DFT results

MS2 run on L10 CoPt (remark: doubtful: it includes the strain energy of another functional's geometry) finished: E − E(CsCl-type) = -357.6 meV atom⁻¹
HSEsol run on AlHO2, ultrathin sheet finished: VBM depth below vacuum = 6.84 eV
PBEsol run on VNbC2 (space group P-6m2) finished: ΔHf = -0.34 eV per atom
PBE run on NaRb3H4 (space group Pmmm), Pmmm-ordered finished: mean atomic volume = 24.4 Å3/atom
PBEsol run on CuAlCl4 (space group P-42c) finished: mean atomic volume = 24.1 Å3/atom [observed: CuAlCl4 (Pna21): volume = 25.06 Å³/atom (293 K, diffraction)]
r2SCAN run on Mg3ZnS4 (space group C2/m), under biaxial strain of +2.4% in the (010) plane, other dimensions fixed finished: hole effective mass (harmonic mean over directions) = 0.711 mₑ, strain energy = 11.75 meV atom⁻¹, average in-plane normal stress (+ tensile, − compressive) = 4.417 GPa
PBE run on PtNi3Ge2Si2 (space group Amm2) finished: unit-cell parameter a = 3.359 Å, lattice parameter b = 6.525 Å, lattice parameter c = 9.762 Å, D_calc = 8.889 g/cm3, avg. NN distance rNN = 2.418 Å
PET-OMat-S (machine-learned potential) run on ScZnAlO4 (space group R3m), (0001) biaxial strain, ε = +1.5% finished: mean atomic volume = 11.3 Å3/atom
PBE run on Al4Mn (space group R-3m), at 4.5 GPa finished: unit-cell parameter a = 2.747 Å, lattice parameter c = 33.26 Å, D_calc = 3.733 g/cm3, avg. NN distance rNN = 2.629 Å, mean distance between the aluminum site and the 12 closest atoms = 2.760 Å [observed: Al4Mn (phase not stated) at ambient pressure: density = 3.624 g/cm³ (X-ray)]
r2SCAN run on SiO2 (space group Ima2), (100) biaxial strain, ε = +0.75% (remark: doubtful) finished: hole effective mass (harmonic mean over directions) = 4.401 mₑ
PBEsol run on InScAlAs3 (space group Imm2) finished: hole effective mass (harmonic mean over directions) = 0.613 mₑ
PBEsol run on TiYTa2O8 (space group C2) finished: calculated E_gap = 0.00 eV
PBEsol run on Ag5PS4Cl2 (space group Amm2), ε_[001] = +3%, uniaxial finished: calculated direct gap Eg,dir = 1.558 eV
PBEsol run on rhombohedral AlF3, (0001) biaxial strain, ε = +2% finished: mean atomic volume = 11.6 Å3/atom [observed: unstrained AlF3 (R-3c): volume = 10.92 Å³/atom (diffraction)]
r2SCAN run on MgAu2P (space group Cmcm) finished: mean atomic volume = 18.5 Å3/atom
LDA run on Cs6Se2ICl (space group P-6m2) finished: electron effective mass m* = 0.33 mₑ
PBEsol run on GaInAsSb (space group P3m1) finished: incompressibility = 53 GPa
PBEsol+SOC run on hexagonal Ag2O (space group P-3m1), (0001) biaxial strain, ε = +3% finished: density of states N(E) averaged over approximately EF ± 0.2 eV = 0.576 states/eV per atom, ⟨vF⟩ = 4.019 10⁵ m/s
revPBE run on Ni2SnBi (space group P-6m2), using the Cu2SnBi cell parameters finished: density of states N(E) averaged over approximately EF ± 0.2 eV = 0.614 states/eV per atom
PBE run on Hf2RuNi (space group Cmmm) finished: D_calc = 12.91 g/cm3, avg. NN distance rNN = 2.746 Å
PET-OMat-S (machine-learned potential) run on NbMoAl10 (space group P312) finished: ΔHf = -0.23 eV per atom
PBE+D3(BJ) run on TaMoSe4 (space group P-3m1), (0001) biaxial strain, ε = -1.5% finished: unit-cell parameter a = 3.303 Å, lattice parameter c = 25.46 Å, D_calc = 8.183 g/cm3, avg. NN distance rNN = 2.552 Å, shortest Se–X distance (X in the first shell) = 2.532 Å, distance from selenium to the furthest atom in its first coordination sphere = 2.572 Å
PBE run on IrNi3Si4 (space group Pm) finished: unit-cell parameter a = 5.249 Å, lattice parameter b = 3.381 Å, lattice parameter c = 5.824 Å, D_calc = 7.723 g/cm3, avg. NN distance rNN = 2.325 Å, lattice parameter β (conventional cell) = 90.01 deg
PBE+D3(BJ) run on WTaS4 (space group P-3m1) finished: density of states N(E) averaged over approximately EF ± 0.4 eV = 0.316 states/eV per atom
PET-OMAD-S+D3(BJ) (machine-learned potential) run on Sc2GaAlN4 (space group P3m1), (0001) biaxial strain, ε = -1% finished: mean atomic volume = 12.1 Å3/atom
PBEsol run on TiP (space group P6_3/mmc) finished: mean atomic volume = 15.3 Å3/atom
PBE run on KScSn2O6 (space group Amm2) finished: electron effective mass m* = 0.22 mₑ
PET-MAD-S 1.6 (machine-learned potential) run on CaZrAg2Pb2 (space group P-62m) finished: incompressibility = 68 GPa
PW91 run on PbVN2F2 (space group Pm) (remark: doubtful: it includes the strain energy of another functional's geometry) finished: ΔHf = -1.02 eV per atom
PBE+U run on Ca2CoGaO5 (space group Ima2) finished: mean atomic volume = 12.4 Å3/atom
rigid-ion Morse (force field) run on GeSi3O8 (space group P2/m), ε_[100] = -2.4%, uniaxial finished: mean atomic volume = 8.5 Å3/atom
PBEsol run on WS3 (space group Pm-3m) finished: C44 = 23.44 GPa, Voigt-Reuss-Hill Poisson ratio ν_VRH = 0.315, longitudinal sound velocity vl (polycrystalline) = 5.924 km/s, polycrystalline shear wave velocity = 3.078 km/s, ΘD (elastic) = 351.1 K